C14H18Ag2I4N2 (P-1): theory against experiment

Volume. Calculations give 13.1 Å³/atom with r2SCAN+rVV10. In the lab it is 13.71 Å³/atom (298 K, diffraction).